Computed values

Within PBEsol, an ultrathin sheet of ZrSnS2Te2 (remark: doubtful) is found to have a work function of 5.4 eV. Within LDA, oxygen-site nitrogen (site 2 of 3) in monoclinic GeSi2O6 in C2 (16.7% N) is found to have a theoretical largest eigenvalue gap in the neighborhood of the Fermi level of 3.328 eV and a theoretical electronic gap between occupied and empty levels of 0.354 eV. Within PBEsol, Pb substituting for K in KTaO3 in Pm-3m (25% Pb) (remark: doubtful) is found to have a M_tot per cell of 0.251 μ_B and a max. atomic spin moment ms of 0.026 μ_B. A (100)-oriented surface of orthorhombic Cu2NiSn intermetallic in Pmmn (8.6 Å film) was studied in PW91, where its DOS near EF (about ±0.2 eV) equals 0.492 states/eV per atom. A (11-20)-oriented surface of hexagonal potassium niobium sulfide (KNbS2) in P63/mmc (6.8 Å film) was studied in PBEsol (remark: doubtful: the gap is so narrow that the bands may be crossed or inverted), where its theoretical Eg (direct) equals 0.144 eV. Within PET-OMat-S (machine-learned potential), monoclinic In3Ga3AsP4Sb in Pm is found to have a bulk modulus K of 58 GPa. Within r2SCAN, the (11-20) surface of CdHgSeTe in P3m1 (8.8 Å film) is found to have an ionization potential of 5.6 eV. Within Tersoff (force field), orthorhombic tridymite (SiO2) in C2221 is found to have a volume of 16 A^3/atom. In the lab, it shows a volume of 15.08 Å³/atom (diffraction). Within PBEsol, a (110) thin film of CuAl intermetallic (about 10 Å thick, with Sn for the outermost Al) is found to have a work function of 4.0 eV. W3Ti2SiC6 in P-62m was studied in r2SCAN (remark: doubtful: the cell and its end members may not have kept one structure), where its excess enthalpy over a mechanical mixture of P3m1 WSiC2 and P3m1 WTiC2 equals 52.04 meV per atom. The (010) surface of HfSiO4 in Cmmm (13.0 Å film) was studied in HSE06@PBE, where its theoretical Eg (direct) equals 3.487 eV. Within LDA, hexagonal rubidium lithium oxide (RbLiO) in P63/mmc is found to have a lattice parameter along the a axis of 3.411 Å and a lattice parameter c of 8.526 Å. Within PBE, the (001) surface of MgO in Fm-3m (8.5 Å film) is found to have a surface energy per unit area of 0.9 J m-2. Experiment gives it a surface energy of 1.15 J/m² ((001) face, extrapolated to 0 K). Within PBE, a neutral C vacancy in C in Fd-3m (54-atom cell, from the pure elements) is found to have a formation energy E_f of 6.1 eV. When C (graphite, P63/mmc) is measured, the vacancy formation energy is 7 eV (experimental estimate). Within MACE-MPA-0+D3(BJ) (machine-learned potential), an ultrathin sheet of monoclinic ordered Hf0.5Zr0.5S2 in C2/m (2 layers) is found to have an energy of cleavage of 0.4 J m-2. Within LDA, cubic ordered Na0.75Li0.25H in Pm-3m is found to have an electron effective mass m* of 0.63 mₑ. the (0001) alpha-quartz germanium dioxide surface in P3221 (7.6 Å film) was studied in PBE0@PBE, where its theoretical band gap Eg equals 5.4 eV. Experiment gives bulk GeO2 (hexagonal, quartz type, P3121) a band gap of 6.6 eV. Within PBEsol, orthorhombic ordered Mg0.8Zn0.2O in Immm is found to have a theoretical band gap Eg of 3.1 eV. Within PBEsol+D3(BJ), monoclinic SnSi2CGe2 in Cm (remark: doubtful: it includes the strain energy of another functional's geometry) is found to have a formation energy from the elements of 0.3 eV atom⁻¹. Ga substituting for W (next to 3 S and 3 Te) in W2S3Te in R3m (1 in 8) was studied in PBEsol (remark: doubtful), where its M_tot per cell equals 0.057 μ_B and its max. atomic spin moment ms equals 0.025 μ_B. the (11-20) trigonal Sn2GeSeTe2 surface in P3m1 (4.3 Å film) was studied in revTPSS, where its theoretical Eg (direct) equals 0.969 eV. LiHg3 in P63/mmc was studied in r2SCAN+D3(BJ), where its theoretical band gap Eg equals 0.0 eV. Experiment gives LiHg3 (P63/mmc) a band gap of 0 eV (DO_19, a metal, no gap). Within r2SCAN, CsRbTl2Bi4O8 in C2 is found to have a theoretical band gap Eg of 2.5 eV. Within r2SCAN, a neutral Al-on-Zr antisite in Al4Zr2C5 in R-3m (44-atom cell) is found to have a DOS near EF (about ±0.4 eV) of 0.137 states/eV per atom. The (111) surface of fluorite CdF2 in Fm-3m (9.5 Å film) was studied in PBEsol, where its ionization potential equals 8.3 eV. In the lab, CdF2 (Fm-3m) shows an ionisation energy of 11.7 eV (photoemission threshold, Ar-sputtered and annealed surface, UPS). The (110) surface of chalcopyrite MgSiN2 in I-42d (8.2 Å film) was studied in HSE06@PBE, where its ionization potential equals 6.2 eV. Within PBE, substitutional tin in monoclinic antimony (Sb) in C2/m (under -1% of biaxial strain in the (10-10) plane, 6.25% Sn) is found to have a lattice parameter along the a axis of 7.590 Å, a b lattice parameter of 4.335 Å, a lattice parameter c of 4.557 Å, a mean dopant–neighbour distance over the 3 closest atoms of 2.969 Å and a ΔV_atom/V_atom of -0.718 %. Within PBEsol, the (11-20) trigonal Pb3S2Se surface in P-3m1 (4.2 Å film) is found to have an ionization potential of 4.8 eV. An ultrathin sheet of ordered WSe1.75S0.25 was studied in HSE06 (remark: doubtful), where its ionization potential equals 5.5 eV. An ultrathin sheet of monoclinic ZrVAs2Cl2 in Pm (2 layers) was studied in LDA, where its theoretical band gap Eg equals 0.0 eV. Within rVV10, a neutral nitrogen monovacancy (next to 1 Ge and 2 Si) in hexagonal ordered Ge1.5Si1.5N4 in P-6 (28-atom cell, from the pure elements) (remark: doubtful: it includes the strain energy of another functional's geometry) is found to have a formation energy E_f of 4.2 eV. A neutral S vacancy in a sheet of WS2 (36-atom cell) was studied in revTPSS, where its electron affinity χ equals 4.4 eV.